Computed values

When a (110) thin film of RbScO₂ (about 10 Å thick (on the ordered crystal's own axes), with Na for the outermost Rb) is calculated with PBEsol, the conduction band minimum below the vacuum level is 1.92 eV. We ran rVV10 on rhombohedral Ge₄Te₃Se (R3̄m, rhombohedral) and found that its Hill-averaged shear modulus GH is 17.24 GPa, its E_Hill is 42.76 GPa, its C11 is 82.49 GPa, its C12 is 21.65 GPa, its C13 is 15.01 GPa and its C33 is 24.06 GPa. We ran GAM on Pb substituting for Ag in AgAu2InSb2 (P-4m2) (1 in 4) (remark: doubtful: it includes the strain energy of another functional's geometry) and found that its energy of substitution is 0.03 eV. We ran vdW-DF2 on rhombohedral Na₃LiAu₄Br₈ (R3̄m, rhombohedral) and found that its effective mass of electrons is 0.42 mₑ. We ran optB88-vdW on a free-standing 2D crystal of monoclinic Hf₃Se₄Te₂ (C2/m, monoclinic) (1 layer) (remark: doubtful: it includes the strain energy of another functional's geometry) and found that its formation enthalpy is -1.17 eV atom⁻¹. When TiZr2Ga2 (P4/mbm) is calculated with HSE06, the magnetic moment per atom is 0.46 μB per atom. We ran HSE06 on a neutral Mg-on-Cd antisite (Mg_Cd) (site 1 of 2) in trigonal MgCd₂Zn₃Se₆ (P3m1, trigonal) (36-atom cell) and found that its calculated largest Eg near the Fermi energy is 2.070 eV and its calculated highest occupied to lowest unoccupied eigenvalue gap is 2.070 eV. When In2Si2O7 (Fd-3m) is calculated with r²SCAN, the unit-cell parameter a is 9.442 Å, the density ρ is 6.278 g/cm3, the mean NN distance is 1.865 Å and the average distance from In to its 2 nearest neighbors is 2.044 Å. Measurements on it find a = 9.413 Å (powder, X-ray diffraction). Measurements on In2Si2O7 (C2/m) find a density of 5112 kg/m³, or 5.112 g/cm³. When the (001) tetragonal Ti₂Ge surface (I4/mmm, tetragonal) (21.4 Å film) is calculated with PBEsol, the surface energy per unit area is 1.80 J/m2. We ran HSE06 on Na2GaBO4 (I-4) and found that its calculated band gap is 5.67 eV. We ran HSE06 on the (11-20) surface of CsSrBr3 (R-3) (8.1 Å film) and found that its calculated lowest direct band-gap energy E_dir is 5.378 eV. When orthorhombic La₂Ni₂Zn (Immm, orthorhombic) is calculated with r²SCAN, the DOS within ~0.2 eV of EF is 0.765 states/eV per atom. We ran HISS on the (112̄0) rhombohedral AcGaF₆ surface (R3̄m, rhombohedral) (3.6 Å film) and found that its calculated band gap is 8.97 eV. We ran PET-OMAD-S (machine-learned potential) on a neutral Ga vacancy (4-fold site) in Ca3Ga4Al2 (C2/m) (27-atom cell, from the pure elements) and found that its E_form is 1.58 eV. When Zn incorporated on the Pt sublattice (Zn_Pt) (next to 4 Mn and 8 Pt) in tetragonal YMnPt₆ (P4/mmm, tetragonal) (1 in 24) is calculated with PBEsol (remark: doubtful), the net magnetic moment of the simulation cell (spin only) is 16.43 μ_B. We ran HSE06 on orthorhombic CuAlSSe (I2₁2₁2₁, orthorhombic) and found that its calculated largest Eg near the Fermi energy is 2.629 eV and its calculated highest occupied to lowest unoccupied eigenvalue gap is 2.629 eV. We ran r²SCAN on a neutral vacant Cu site (Vac_Cu) (site 3 of 4) in orthorhombic Pt₂NiCu₉ (Cmmm, orthorhombic) (24-atom cell, from the pure elements) and found that its E_form is 1.44 eV. We ran LDA on rhombohedral Cs₂K₂CdAs₂ (R3̄m, rhombohedral) and found that its average volume per atom is 39.4 Å³/atom. When Se at a substitutional site (Se_C) (site 2 of 2) in rhombohedral carbon (R3̄m, rhombohedral) (1 in 52) is calculated with r2SCAN+rVV10, the unit-cell parameter a is 2.468 Å, the unit cell dimension c is 21.88 Å, the mean dopant–neighbour distance over the 3 closest atoms is 1.848 Å and the relative change in volume per atom is 8.160 %. When cubic KTlLiRhF₆ (F4̄3m, cubic) is calculated with vdW-DF-C09, the Hill-averaged shear modulus GH is 27.00 GPa, the E_Hill is 69.74 GPa, the largest normal-mode wavenumber at the simulation cell's Brillouin-zone center is 526.4 cm-1, the Poisson's ratio (Voigt–Reuss–Hill average) is 0.292, the polycrystalline P-wave velocity is 3.982 km/s and the polycrystalline shear wave velocity is 2.160 km/s. When the (100) monoclinic RuCoNi surface (C2/m, monoclinic) (15.7 Å film) is calculated with HISS, the magnetic moment per atom is 1.60 μB per atom. We ran LDA on tetragonal TiTe₄ (P4/mcc, tetragonal) and found that its formation enthalpy is -0.44 eV atom⁻¹. We ran SevenNet-0 (machine-learned potential) on Si substituting for Bi (3-fold site) in laitakarite (Bi4Se3) (R-3m) (1 in 16) (remark: doubtful: it includes the strain energy of another functional's geometry) and found that its energy of substitution is 1.52 eV. We ran vdW-DF2 on MnIr3 (P63/mmc) (remark: not the ground state) and found that its average volume per atom is 15.1 Å³/atom.